DFT results

According to PBEsol, rock salt TaC (Fm-3m) (external pressure of 5 GPa) (remark: without LO-TO splitting) has a highest optical phonon frequency at Γ of 581 1/cm.
According to PBEsol, 2H-SiC (biaxially strained by -0.8% in the (0001) plane) (remark: without LO-TO splitting) has a highest optical phonon frequency at Γ of 833 1/cm. As measured, unstrained SiC (3-layer polytype, F-43m) has a highest zone-centre phonon of 795 cm⁻¹ (Raman).
At the PBEsol level, Heusler YAu<sub>2</sub>In (Fm-3m) (remark: without LO-TO splitting) shows a highest optical phonon frequency at Γ of 152 1/cm.
At the SevenNet-l3i5+D3(BJ) (machine-learned potential) level, Janus SnSSe (P3m1) (biaxially strained by +2% in the (0001) plane) (remark: without LO-TO splitting) shows a highest optical phonon frequency at Γ of 292 1/cm.
According to r2SCAN, rock-salt TiC (Fm-3m) (+0.8% biaxial strain in the (110) plane) (remark: without LO-TO splitting) has a highest optical phonon frequency at Γ of 509 1/cm.
At the PBEsol level, tetragonal TaRuRhTi (P4mm) (remark: without LO-TO splitting) shows a highest optical phonon frequency at Γ of 283 1/cm.
At the CHGNet 0.3.0 (machine-learned potential) level, zinc-blende AlAs (F-43m) (-0.75% biaxial strain in the (110) plane) (remark: without LO-TO splitting) shows a highest optical phonon frequency at Γ of 183 1/cm. In the lab, unstrained AlAs (zinc blende, F-43m) shows a highest zone-centre phonon of 363 cm⁻¹ (Raman).
According to RPBE, cubic HfPtSi (F-43m) (remark: without LO-TO splitting) has a highest optical phonon frequency at Γ of 248 1/cm.
At the PBEsol level, hexagonal CrC<sub>2</sub> (P6<sub>2</sub>22) (remark: without LO-TO splitting) shows a highest optical phonon frequency at Γ of 734 1/cm.
According to PBEsol, tetragonal LaNi<sub>2</sub>P<sub>2</sub> (I4/mmm) (remark: without LO-TO splitting) has a highest optical phonon frequency at Γ of 331 1/cm.
At the PBEsol level, tetragonal TiTaRu<sub>2</sub> (P4/mmm) (remark: without LO-TO splitting) shows a highest optical phonon frequency at Γ of 278 1/cm.
At the r2SCAN level, CsCl-type CdAg (remark: without LO-TO splitting) shows a highest optical phonon frequency at Γ of 130 1/cm.
According to PBEsol, zinc blende ZnS (uniaxial strain ∥ [001]: +3%) (remark: without LO-TO splitting) has a highest optical phonon frequency at Γ of 278 1/cm. Experiment gives unstrained ZnS (F-43m) a highest zone-centre phonon of 278 cm⁻¹ (at 16 K, by Raman scattering).
According to EAM (force field), NiCuAl2 (R3m) (remark: doubtful: it relaxed to a cell whose proportions differ from the given one's by over 8%; without LO-TO splitting) has a highest optical phonon frequency at Γ of 299 1/cm.
At the LDA level, KCl (remark: without LO-TO splitting) shows a highest optical phonon frequency at Γ of 165 1/cm. In experiments on KCl (Fm-3m), the highest zone-centre phonon is 145.4 cm⁻¹.
At the PBEsol level, cubic ScCuSn (F-43m) (remark: without LO-TO splitting) shows a highest optical phonon frequency at Γ of 231 1/cm.
According to PET-OMAD-S (machine-learned potential), trigonal BAl<sub>2</sub>As<sub>3</sub> (P3m1) (remark: without LO-TO splitting) has a highest optical phonon frequency at Γ of 619 1/cm.
According to PBEsol, Ti2MoRu (P4/mmm) (remark: without LO-TO splitting) has a highest optical phonon frequency at Γ of 330 1/cm.
According to r2SCAN, delta-HfN (remark: without LO-TO splitting) has a highest optical phonon frequency at Γ of 493 1/cm.
At the PBEsol level, InAs (external pressure of 3 GPa) (remark: without LO-TO splitting) shows a highest optical phonon frequency at Γ of 223 1/cm. When InAs (zinc blende, F-43m) at ambient pressure is measured, the highest zone-centre phonon is 217.3 cm⁻¹ (300 K, Raman).
According to r2SCAN, B2 RuAl ([110], [001] shear strain component = +4.5%) (remark: without LO-TO splitting) has a highest optical phonon frequency at Γ of 355 1/cm.
At the r2SCAN level, tetragonal RuCoNiAl<sub>3</sub> (P4mm) (remark: without LO-TO splitting) shows a highest optical phonon frequency at Γ of 407 1/cm.
At the MACE-MPA-0 (machine-learned potential) level, cubic ZrLi (Pm-3m) (remark: without LO-TO splitting) shows a highest optical phonon frequency at Γ of 370 1/cm.
According to PBEsol, trigonal BV<sub>2</sub> (P-3m1) (remark: without LO-TO splitting) has a highest optical phonon frequency at Γ of 669 1/cm.
At the r2SCAN level, gamma-TiAl (P4/mmm) (at 10 GPa) (remark: without LO-TO splitting) shows a highest optical phonon frequency at Γ of 355 1/cm.
At the PET-OMAD-S (machine-learned potential) level, WSiC2 (P3m1) (remark: without LO-TO splitting) shows a highest optical phonon frequency at Γ of 779 1/cm.
At the PET-MAD-S 1.6 (machine-learned potential) level, orthorhombic ZrTa<sub>3</sub>C<sub>4</sub> (Pmmm) (remark: without LO-TO splitting) shows a highest optical phonon frequency at Γ of 640 1/cm.
At the PET-OMAD-S (machine-learned potential) level, wurtzite CdS (P63mc) (at 3 GPa) (remark: without LO-TO splitting) shows a highest optical phonon frequency at Γ of 317 1/cm. Experimentally, CdS (F-43m) has a highest zone-centre phonon of 246 cm⁻¹ (film, 4.1 nm, 100 K, in situ resonant Raman).
According to PET-OMAD-S (machine-learned potential), orthorhombic ordered Ti<sub>0.5</sub>Hf<sub>0.5</sub>Si<sub>0.5</sub>Ge<sub>0.5</sub> (Cmm2) (remark: without LO-TO splitting) has a highest optical phonon frequency at Γ of 358 1/cm.
At the PBEsol level, trigonal TiSi<sub>2</sub>C<sub>3</sub> (P3m1) (biaxially strained by +0.75% in the (0001) plane) (remark: without LO-TO splitting) shows a highest optical phonon frequency at Γ of 810 1/cm.
According to LDA, tetragonal TiCuAl (I4mm) (remark: without LO-TO splitting) has a highest optical phonon frequency at Γ of 313 1/cm.
At the PBEsol level, white tin (Sn) (external pressure of 3 GPa) (remark: without LO-TO splitting) shows a highest optical phonon frequency at Γ of 147 1/cm. In the lab, Sn (beta-Sn, body-centred tetragonal, I41/amd) at ambient pressure shows a highest zone-centre phonon of 125.1 cm⁻¹ (300 K, Raman scattering).